cubic Rb2GaAlF6 (Fm-3m, cubic) by hybrid DFT (HSE06) -> calculated lowest direct bandgap 6.07 eV, calculated E_gap with SO coupling 5.89 eV
P2O3 (P-1) by HSE06+D3 -> calculated lowest direct bandgap 1.78 eV
cubic Mg3Ga10Ge3P16 (P-43n, cubic) by hybrid DFT (HSE06) -> calculated lowest direct bandgap 2.38 eV, calculated E_gap with SO coupling 2.27 eV
zinc-blende indium(III) nitride by hybrid DFT (HSE06) -> calculated lowest direct bandgap 0.47 eV; vs observed: band gap = 0.61 eV (zincblende, direct)
orthorhombic molybdenum(VI) oxide (P212121, orthorhombic) by hybrid DFT (HSE06) -> calculated lowest direct bandgap 3.16 eV; vs observed: MoO3 (orthorhombic alpha-MoO3, Pnma): smallest direct gap = 3.2 eV (nanostructure, diffuse reflectance spectroscopy)
PbO2 (Pbca) by hybrid DFT (HSE06) -> calculated lowest direct bandgap 0.38 eV
monoclinic KTeO3F (P21/c, monoclinic) by hybrid DFT (HSE06) -> calculated lowest direct bandgap 4.45 eV, calculated E_gap with SO coupling 4.44 eV
monoclinic LaSb3S6 (P21/c, monoclinic) by hybrid DFT (HSE06) -> calculated lowest direct bandgap 2.28 eV, calculated E_gap with SO coupling 2.22 eV
scheelite-type zirconium germanate by hybrid DFT (HSE06) -> calculated lowest direct bandgap 5.93 eV, calculated E_gap with SO coupling 5.77 eV
IrAsTe (P213) by r2SCAN+rVV10 -> calculated lowest direct bandgap 1.60 eV
hexagonal gallium(II) sulfide (P-62c, hexagonal) by r2SCAN+rVV10 -> calculated lowest direct bandgap 2.30 eV; vs observed: GaS (P63/mmc): smallest direct gap = 2.79 eV (powder, diffuse reflectance)
NaSr4GeSe4 (P-4) by hybrid DFT (HSE06) -> calculated lowest direct bandgap 1.61 eV, calculated E_gap with SO coupling 1.20 eV
tetragonal AgBe2GaTe4 (I-42m, tetragonal) by HSE06+D3 -> calculated lowest direct bandgap 2.63 eV, calculated E_gap with SO coupling 1.38 eV, ρ_calc 5.86 g/cc, signed distance to the hull of all other phases (positive above) 42 meV per atom
orthorhombic K2MgTe2 (Ibam, orthorhombic) by hybrid DFT (HSE06) -> calculated lowest direct bandgap 3.41 eV, calculated E_gap with SO coupling 3.16 eV
Li3Cu(SO4)2·2H2O (P1) by hybrid DFT (HSE06) -> calculated lowest direct bandgap 4.78 eV
orthorhombic CeHf2ON3 (Pnma, orthorhombic) by hybrid DFT (HSE06) -> calculated lowest direct bandgap 1.32 eV, calculated E_gap with SO coupling 1.27 eV
orthorhombic Cu2Sc2O5 (Pna21, orthorhombic) by hybrid DFT (HSE06) -> calculated lowest direct bandgap 3.54 eV, ρ_calc 4.88 g/cc, signed distance to the hull of all other phases (positive above) 16 meV per atom
tetragonal calcium sulphate (I41/a, tetragonal) by DFT (r2SCAN) -> calculated lowest direct bandgap 6.89 eV
orthorhombic KSr4SiS4 (Pban, orthorhombic) by hybrid DFT (HSE06) -> calculated lowest direct bandgap 1.70 eV, calculated E_gap with SO coupling 1.16 eV
monoclinic LiCu3Cd6Ga4S14 (C2, monoclinic) by hybrid DFT (HSE06) -> calculated lowest direct bandgap 1.63 eV, calculated E_gap with SO coupling 1.62 eV
trigonal CsZr2N3 (P-3m1, trigonal) by hybrid DFT (HSE06) -> calculated lowest direct bandgap 2.73 eV
monoclinic K2TiSeS2 (C2/c, monoclinic) by hybrid DFT (HSE06) -> calculated lowest direct bandgap 2.25 eV, calculated E_gap with SO coupling 2.05 eV
tetragonal K2MgSiS4 (P4/nbm, tetragonal) by hybrid DFT (HSE06) -> calculated lowest direct bandgap 4.17 eV
monoclinic PbGe2O5 (P21/c, monoclinic) by hybrid DFT (HSE06) -> calculated lowest direct bandgap 4.53 eV, calculated E_gap with SO coupling 4.14 eV, ρ_calc 5.02 g/cc, signed distance to the hull of all other phases (positive above) 30 meV per atom
YCo3O6 (C2/m) by hybrid DFT (HSE06) -> calculated lowest direct bandgap 4.26 eV
hexagonal nickel tellurite (P63, hexagonal) by r2SCANh -> calculated lowest direct bandgap 4.38 eV, calculated E_gap with SO coupling 4.15 eV, ρ_calc 5.50 g/cc, signed distance to the hull of all other phases (positive above) 29 meV per atom
rhombohedral Ba2PbZrO6 (R-3, rhombohedral) by hybrid DFT (HSE06) -> calculated lowest direct bandgap 3.78 eV
CeSc2In9(BO3)12 (P312) by hybrid DFT (HSE06) -> calculated lowest direct bandgap 2.78 eV, calculated E_gap with SO coupling 2.74 eV
triclinic Zn2Sn3Ta2O13 (P-1, triclinic) by DFT (r2SCAN) -> calculated lowest direct bandgap 2.65 eV
monoclinic MoTeO6 (Pc, monoclinic) by hybrid DFT (HSE06) -> calculated lowest direct bandgap 3.08 eV
Pb12O17 (P2/m) by DFT (PBEsol) -> calculated lowest direct bandgap 0.86 eV
orthorhombic NaInGeO4 (Pnma, orthorhombic) by hybrid DFT (HSE06) -> calculated lowest direct bandgap 4.06 eV, calculated E_gap with SO coupling 4.06 eV